formula	symmetry	case	method	atomic volume [A^3/atom]	measured
orthorhombic ordered PtSe$_{0.5}$S$_{0.5}$	Fmmm, no. 69	-0.75% uniaxial strain along [100]	rev-vdW-DF2	20	-
L12 PtAu$_3$	-	-	r2SCAN	17	-
triclinic CsRb$_3$H$_4$Se$_4$	P1, no. 1	-2% uniaxial strain along [100]	r2SCAN	30	-
MgSn5	P-6m2	-	PBEsol	26	-
rock-salt LaSe	Fm$\bar{3}$m, no. 225	-	PET-OMAD-S (machine-learned potential)	27	volume = 27.82 Å³/atom (diffraction)
tetragonal Ca$_2$LaLu	P4mm, no. 99	-	HISS	40	-
tetragonal BeGeN$_2$	I$\bar{4}$2d, no. 122	-	PET-MAD-S 1.6 (machine-learned potential)	9	-
tetragonal Cs$_2$Ca$_2$AsSb	P4mm, no. 99	-	vdW-DF	42	-